Computed values

| crystal | space group | case | theory | remark | result | experiment |
|---|---|---|---|---|---|---|
| Y2CBr2 | R-3m | sheet, 2 layers | rVV10 | - | ionisation energy 5.8 eV | - |
| orthorhombic LaTiO3 | Pnma | (100) surface, 5.6 Å film | r2SCAN | - | E_vac − EF 2.6 eV | - |
| Pt2Sn3 | P63/mmc | Rh substituting for Pt, 25% Rh | rev-vdW-DF2 | - | electronic DOS in a window of about ±0.4 eV centered on the Fermi energy 0.349 states/eV per atom | - |
| In2Ge2O7 | Fd-3m | Re substituting for Ge, 1 in 8 | HSE06 | - | calculated HOMO-LUMO gap 1.194 eV; total magnetic moment per cell 3 μ_B | - |
| chalcopyrite zinc tin arsenide | - | - | HSEsol | - | calculated width of the largest electronic gap close to EF 0.798 eV; calculated HOMO-LUMO gap 0.798 eV | band gap 0.7 eV (polycrystal, thermal gap from Arrhenius slope of high-temperature conductivity) |
| Rb₅AgSb₂ | #166 | neutral Rb(Ag) center, 32-atom cell | DD-RSH-CAM | - | calculated HOMO-LUMO gap 1.110 eV | - |
| La₃PdSn₃Ge₂ | #189 | (10-10) surface plane, 13.2 Å film | r2SCAN | - | E_vac − EF 2.6 eV | - |
| ordered Ta₀.₂₅Nb₀.₇₅S₂ | #71 | - | r2SCAN | - | atomic volume 20 Å³ per atom | - |
| LaRh₂B₂N | #139 | (100) surface plane, 9.7 Å film | HSE06 | doubtful: this k-mesh is coarse for a metal | E_vac − EF 3.8 eV | - |
| PdF5 | C2/c | neutral F vacancy (site 3 of 3), 36-atom cell, Pd-rich | rVV10 | - | formation energy 0.0 eV | - |
| NiAs-type cobalt monoantimonide | - | - | r2SCAN | - | electronic DOS in a window of about ±0.4 eV centered on the Fermi energy 0.659 states/eV per atom | - |
| CrAu6In | P4/mmm | - | r2SCAN | not the ground state | electronic DOS in a window of about ±0.4 eV centered on the Fermi energy 0.366 states/eV per atom; spin polarization near EF 6.83 %; highest spin magnetic moment among all atomic sites 4.001 μ_B | - |
| Ag₁₂CuIn₃ | #123 | neutral Inᵢ center, 32-atom cell | PBEsol | - | electronic DOS in a window of about ±0.4 eV centered on the Fermi energy 0.281 states/eV per atom | - |
| Mg₄MnPd₅ | #123 | (110) surface plane, 6.4 Å film | HSE06 | not the ground state | E_vac − EF 4.0 eV | - |
| IrCo | #62 | (100) surface plane, 9.1 Å film | r²SCAN+rVV10 | - | E_vac − EF 5.1 eV | - |
| SbAs₃Te₆ | #11 | Si(Sb) center, 1 in 4 | HSE06+D3(BJ) | - | calculated width of the largest electronic gap close to EF 0.482 eV; calculated HOMO-LUMO gap 0.000 eV | - |